Compound & Space group & Case & Method & Remark & Result & measured \\
\hline
CsAlH2 & Cmcm & - & r²SCAN & - & directionally averaged hole effective mass (harmonic mean) 0.306 m_0 & - \\
V4Mo3 & R-3m & (0001) surface, 12.4 Å film & HSE06 & - & D(E) averaged from about 0.2 eV below to about 0.2 eV above EF 0.721 states/eV per atom & - \\
ordered In0.5Ga0.5S & P21/m & (010) face, thickness t = 7.3 Å & HSE06 & - & ⟨dNN⟩ 2.348 Å; z_max − z_min of the slab's atomic positions 6.602 Å; shortest interatomic contact 2.152 Å & - \\
FePt3 & P4/mmm & Ir at the Fe position, on 1 of 8 sublattice sites & PBEsol & - & length of lattice vector a 3.871 Å; c lattice constant 3.838 Å; average distance from the dopant site to its 12 nearest neighbors 2.746 Å; relative change in volume per atom 0.436 % & - \\
AlB2P3 & Pmm2 & neutral vacancy on the P sublattice (next to 4 B), vs. pure elements, 48 atoms/cell & PBEsol & - & defect formation energy 4.9 eV & - \\
Ga6As5Sb & Pmm2 & Sn substituting for As (site 2 of 3), 1 in 20 & r2SCAN+SOC & - & calculated largest spacing between adjacent energy levels near the Fermi level 0.340 eV; calculated energy separation between the highest filled and lowest empty states 0.000 eV & - \\
Al4SnSiSe2 & I-4 & - & r2SCAN-L & - & directionally averaged hole effective mass (harmonic mean) 0.523 m_0; alloy formation enthalpy from the I-42d parent compounds Al2SiSe and Al2SnSe 12.81 meV/atom & - \\
MnCr2SnO6 & R3 & In at the Mn position, on 1 of 4 sublattice sites & r²SCAN & - & length of lattice vector a 5.198 Å; c lattice constant 13.90 Å; average distance from the dopant site to its 6 nearest neighbors 2.186 Å; relative change in volume per atom 1.691 % & - \\
Ta5Pd & P4/mmm & (101) surface, 12.4 Å film & r2SCAN+rVV10 & - & surface energy per unit area 3.0 J/m² & - \\
PtAgCu5Al & R3m & (11-20) face, thickness t = 10.4 Å & r²SCAN & - & D(E) averaged from about 0.2 eV below to about 0.2 eV above EF 0.333 states/eV per atom & - \\
SO3 & P21/c & H at the O position (site 1 of 3), on 1 of 24 sublattice sites & GW (G0W0@r2SCAN) & doubtful & calculated largest spacing between adjacent energy levels near the Fermi level 4.508 eV & - \\
Ta3Mo13 & Pm-3m & - & HSE06 & doubtful & D(E) averaged from about 0.4 eV below to about 0.4 eV above EF 0.357 states/eV per atom & - \\
Ti3Pt2NiGe3 & P3m1 & (11-20) face, thickness t = 8.2 Å & SOGGA & - & EA 4.1 eV & - \\
SrMgAg2Zn2 & P-3m1 & (11-20) face, thickness t = 9.0 Å & PBEsol & - & surface energy per unit area 0.9 J/m² & - \\
HfNb2WN4 & P-6m2 & - & MVS & - & D(E) averaged from about 0.2 eV below to about 0.2 eV above EF 0.392 states/eV per atom & - \\
Na4MgSi2Se6 & C2 & - & HSE06 & - & calculated largest spacing between adjacent energy levels near the Fermi level 3.773 eV; calculated energy separation between the highest filled and lowest empty states 3.773 eV & band gap 2.85 eV (UV-vis-NIR diffuse reflectance) \\
Ni5Al3 & Cmmm & Zn substituting for Ni (next to 4 Al and 8 Ni), 1 in 20 & TASK & - & D(E) averaged from about 0.4 eV below to about 0.4 eV above EF 0.442 states/eV per atom & - \\
MnCu2Ga & Fm-3m & Cr at the Mn position, on 1 of 8 sublattice sites & PBEsol+DMFT & - & max. long-lived d moment (PM state) 3.696 μB; maximum short-time (τ = 0) d-shell moment 3.890 μB & - \\
Sr6Pt2Pd & P-31m & - & r²SCAN & - & D(E) averaged from about 0.2 eV below to about 0.2 eV above EF 0.458 states/eV per atom & - \\
Ba2MnWO6 & I4/mmm & - & PBEsol & not the ground state & length of lattice vector a 5.715 Å; c lattice constant 8.193 Å & - \\
ordered Ta0.75Nb0.25P & Imm2 & (100) face, thickness t = 8.2 Å & PBEsol & - & work function Φ 4.2 eV & - \\
CaNiPt3O8 & R-3m & neutral antisite Ca on the Pt sublattice, 26-atom supercell & HSE06 & - & mean outward relaxation of the nearest neighbours around the defect 0.203 Å; displacement d_max of the most displaced host atom 0.253 Å & - \\
BaGaAl & P4/nmm & - & MACE-MPA-0 (machine-learned potential) & - & cell volume per atom 29 Å^3/atom & - \\
In3Te4 & R-3m & I at the Te position (3-fold site), on 1 of 16 sublattice sites & LDA & - & D(E) averaged from about 0.4 eV below to about 0.4 eV above EF 0.263 states/eV per atom & - \\
MnCu4S5 & I-4 & (100) face, thickness t = 4.0 Å & BEEF-vdW & - & work function Φ 5.7 eV & - \\
Si2CN4 & Pc & Pd at the Si position, on 1 of 8 sublattice sites & SevenNet-l3i5 (machine-learned potential) & - & substitution energy 6.9 eV & - \\
BaCu3O4 & Cmmm & - & vdW-DF2 & doubtful: the moment doesn't fit the electron count, so bands are partly filled on this k-mesh & max. atomic spin moment ms 0.299 μB & - \\
InGa3Se3S & Pm & - & HSE06+D3 & - & average layer spacing d_avg 8.230 Å & - \\
TiTaNb2C3 & R3m & neutral vacancy on the Ti sublattice, 28-atom supercell & HSE06 & - & D(E) averaged from about 0.4 eV below to about 0.4 eV above EF 0.269 states/eV per atom & - \\
SrTiO3 & R-3 & (11-20) surface, 5.4 Å film & r2SCAN+D3(BJ)-ATM+SOC & - & EA 2.0 eV & SrTiO3 (Pm-3m): electron affinity 3.9 eV \\
Sc3Au2CuZn3 & P31m & - & r2SCAN+SOC & - & D(E) averaged from about 0.4 eV below to about 0.4 eV above EF 0.614 states/eV per atom & - \\
Ru5Ir & P-62m & (10-10) face, thickness t = 4.0 Å & HSE06 & doubtful & D(E) averaged from about 0.2 eV below to about 0.2 eV above EF 1.002 states/eV per atom & - \\